First-principles data

PET-OMAD-S (machine-learned potential) run on Ti3PtSi4 (space group Pm, #6) finished: atomic volume = 14 Å³ per atom
DFT (PBE) run on zinc-blende BP (space group F-43m), -1% uniaxial strain along [110] finished: atomic volume = 12 Å³ per atom; vs lab value: unstrained BP (F-43m): volume 11.77 Å³/atom (diffraction)
rev-vdW-DF2 run on BN (space group Fmm2), -0.75% biaxial strain in the (010) plane finished: maximum first-shell bond length around nitrogen = 1.439 angstrom, strain component in the direction normal to (010) = -0.070 %
HSE06@PBE run on RuO4 (space group P-43n, #218), pressurized to 2 GPa finished: computed smallest valence-to-conduction band gap at the same k-point = 3.573 eV
GFN1-xTB (tight binding) run on WSe3 (space group P4/ncc), -1.5% biaxial strain in the (001) plane (remark: doubtful: it relaxed to a cell whose proportions differ from the given one's by over 8%) finished: directional harmonic mean hole mass ⟨1/m_h*⟩⁻¹ = 1.037 mₑ, E_strain = 3.929 meV atom⁻¹, average in-plane normal stress (+ tensile, − compressive) = -1.589 GPa
r2SCAN meta-GGA run on Ac2ZnPb (space group Fm-3m, #225) finished: elastic modulus C44 = 23.64 GPa, Poisson's ratio from the Hill-averaged bulk and shear moduli = 0.330, polycrystalline longitudinal elastic wave velocity v_l = 2.725 km/s, transverse acoustic velocity v_T in polycrystalline form = 1.371 km/s, θ_D from the mean sound velocity = 142.3 K
DFT (PBEsol) run on KNbO3 (space group Amm2), started as Pm (remark: doubtful) finished: ⟨d_NN⟩ = 2.060 angstrom, d_min(Nb–any atom) = 1.864 angstrom
DFT (PBEsol) run on ScSi2TaO8 (space group I-4m2, #119), +1.5% (110) biaxial strain (remark: doubtful) finished: directional harmonic mean hole mass ⟨1/m_h*⟩⁻¹ = 2.384 mₑ
DFT (PBE) run on AlTaO4 (space group Cmmm, #65), [100]–[001] shear strain: +5.4% finished: computed electronic band gap = 1.9 eV
DFT-LDA run on MnHg2Te3 (space group Cm) finished: atomic volume = 31 Å³ per atom
SevenNet-0 (machine-learned potential) run on WMoN2 (space group Pmm2, #25), -1% (010) biaxial strain finished: atomic volume = 10 Å³ per atom
DFT (PBEsol) run on InBAsP (space group Pmn2_1, #31) (remark: doubtful: the gap is so narrow that the bands may be crossed or inverted) finished: computed smallest valence-to-conduction band gap at the same k-point = 0.106 eV
MS2 run on NbZrSiO6 (space group P3m1) finished: DOS near E_F (about ±0.2 eV) = 0.647 states/eV per atom
DFT (PBEsol) run on KLaHf2O6 (space group P4/mmm, #123) finished: arithmetic mean of the Voigt and Reuss shear moduli = 97.47 GPa, E_Hill = 247.6 GPa, elastic modulus C11 = 345.7 GPa, elastic modulus C12 = 71.22 GPa, elastic modulus C13 = 101.3 GPa
DFT (PBE) run on MnPdAs (space group P-62m, #189) finished: DOS near E_F (about ±0.2 eV) = 0.428 states/eV per atom, spin polarization near the Fermi level = 17.93 %, maximum atom-resolved spin moment = 3.798 Bohr magnetons
DFT (PBEsol) run on wurtzite GaAs (space group P6_3mc, #186), uniaxially strained by -2.4% along [1-100], zero transverse strain finished: lowest Γ-point phonon frequency excluding acoustic modes (imaginary reported as negative) = 50.60 cm⁻¹
vdW-DF-C09 run on K2MgTiO4 (space group Pmm2, #25) (remark: doubtful) finished: directional harmonic mean hole mass ⟨1/m_h*⟩⁻¹ = 1.648 mₑ
r2SCAN+rVV10 run on PtCoGeSi (space group Pmc2_1, #26), under uniaxial strain of -4.5% in the [100] direction finished: DOS near E_F (about ±0.2 eV) = 0.281 states/eV per atom
PBE+D3(BJ) run on Sn3S2Se4 (space group C2/m) finished: atomic volume = 25 Å³ per atom
r2SCAN+rVV10 run on pyrolusite (MnO2) finished: net magnetization = 0.0 μB/atom
PET-OMat-S (machine-learned potential) run on Ge5C3 (space group P3m1, #156) finished: ΔH_f = 0.5 eV atom⁻¹
GLLB-SC run on Al8Se5S3 (space group Pm, #6), +0.8% (001) biaxial strain finished: directional harmonic mean hole mass ⟨1/m_h*⟩⁻¹ = 0.562 mₑ
GW (G0W0@PBE) run on InGaAlP3 (space group P3m1, #156), +1% (0001) biaxial strain finished: computed electronic band gap = 1.8 eV
DFT (PBE) run on FePb2TaO6 (space group Fm-3m, #225) (remark: not the ground state; without LO-TO splitting) finished: top zone-centre optical mode = 786 cm⁻¹